Calculated properties

Task: estimate the HSE06 result for AgInS₂ (silver indium sulfide) (space group No. 166) (at 8 GPa).
Answer: cell volume per atom 18 Å³/atom
Experimentally, AgInS2 (R-3m) at ambient pressure has a volume of 19.76 Å³/atom (diffraction).

Task: estimate the PBEsol result for Ca₃SnF₂ (calcium tin fluoride) (space group No. 63) (at 2 GPa) (remark: doubtful).
Answer: directionally averaged hole effective mass (harmonic mean) 0.952 m₀

Task: estimate the LDA result for CSe₂ (space group No. 205).
Answer: E_form 0.9 eV atom⁻¹

Task: estimate the PBEsol result for reidite (ZrSiO4) (space group I41/a) (-0.75% biaxial strain in the (110) plane) (remark: doubtful).
Answer: directionally averaged hole effective mass (harmonic mean) 1.486 m₀

Q: What does r²SCAN give for PdAgCuS₄ (palladium silver copper sulfide) (space group No. 74) (at 3 GPa) (remark: doubtful: the average over energy may be far from the value at the Fermi level itself, and can even change the other way)?
A: The electronic DOS in a window of about ±0.4 eV centered on the Fermi energy is 0.425 states/eV per atom.

Task: estimate the SCAN result for RbTaI₆ (rubidium tantalum iodide) (space group No. 166).
Answer: m_e* 1.92 m₀

Q: What does r²SCAN give for Sn4Pb4SeSTe6 (space group P-1)?
A: The crystal density is 7.112 g/cm^3, the mean nearest-neighbour (NN) spacing is 3.088 angstrom, the lattice parameter a is 7.764 angstrom, the unit-cell edge length b is 8.951 angstrom, the unit cell dimension c is 8.952 angstrom and the avg. NN distance at the Pb site (6 neighbors) is 3.211 angstrom.

Task: estimate the AM05 result for YSc₃BN₅ (space group No. 44).
Answer: calculated bandgap energy 0.2 eV

Q: What does CHGNet 0.3.0 (machine-learned potential) give for BaRhO6I (space group P312) (at 15 GPa) (remark: doubtful: it relaxed to a cell whose proportions differ from the given one's by over 8%)?
A: The cell volume per atom is 14 Å³/atom.

Q: What does r²SCAN give for anticotunnite Li₂O?
A: The directionally averaged hole effective mass (harmonic mean) is 1.566 m₀.

Task: estimate the PBEsol+D3(BJ) result for ordered MgSe₀.₅S₀.₅ (space group No. 115) (-3% strain along [100], no Poisson relaxation).
Answer: m_e* 0.26 m₀

Q: What does HSE06 give for Sc5Sb4S (space group I4/mmm)?
A: The E_form is -1.3 eV atom⁻¹.

Q: What does r2SCAN+D3(BJ)-ATM give for C₁₀H₈N₂S₂ (space group No. 14) (at 1 GPa)?
A: The m_e* is 1.42 m₀.

Task: estimate the r²SCAN result for GaLuO₃ (gallium lutetium oxide) (space group No. 160).
Answer: crystal density 7.615 g/cm^3, mean nearest-neighbour (NN) spacing 2.076 angstrom, lattice parameter a 3.412 angstrom, unit cell dimension c 18.99 angstrom and avg. NN distance at the Lu site (4 neighbors) 2.043 angstrom
Experiment gives GaLuO3 (phase not stated) a density of 8.8 g/cm³.

Task: estimate the HSE06 result for intermetallic Pt₅Co₂Sn (space group No. 139) (using the Ni₅Co₂Sn cell parameters).
Answer: net magnetization 0.6 μ_B/atom

Task: estimate the PBEsol result for Mg₂PbZnS₄ (magnesium lead zinc sulfide) (space group No. 6).
Answer: median energy of optical transitions 5.112 eV

Task: estimate the LDA result for RbMgCrI₆ (rubidium magnesium chromium iodide) (space group No. 149).
Answer: net magnetization 0.3 μ_B/atom

Q: What does r2SCAN+D3(BJ)-ATM give for Magnéli phase Ti₉O₁₇ (biaxially strained by -2% in the (010) plane)?
A: The calculated bandgap energy is 0.0 eV.

Task: estimate the r2SCAN+D3(BJ) result for CBr2Se4 (space group Pna21).
Answer: directionally averaged hole effective mass (harmonic mean) 2.996 m₀

Task: estimate the mBJ result for RbCrTe₂O₈ (space group No. 147).
Answer: largest atomic spin magnetic moment 2.733 Bohr magnetons

Task: estimate the optB88-vdW result for SnGeSi4N8 (space group Pm).
Answer: m_e* 0.43 m₀

Q: What does LDA+U give for Zn2InAl3O8 (space group Cm)?
A: The calculated bandgap energy is 2.5 eV.

Task: estimate the HSE06 result for Y₅N (yttrium nitride) (space group No. 166) (ε_[11̄00] = -0.75%, uniaxial).
Answer: electronic DOS in a window of about ±0.2 eV centered on the Fermi energy 0.825 states/eV per atom, energy difference ΔE with respect to the unstrained lattice 0.429 meV/atom and uniaxial stress (tension positive) -0.712 GPa

Q: What does WC give for Ge₄SiC (space group No. 156) (at 15 GPa)?
A: The electronic DOS in a window of about ±0.2 eV centered on the Fermi energy is 0.194 states/eV per atom.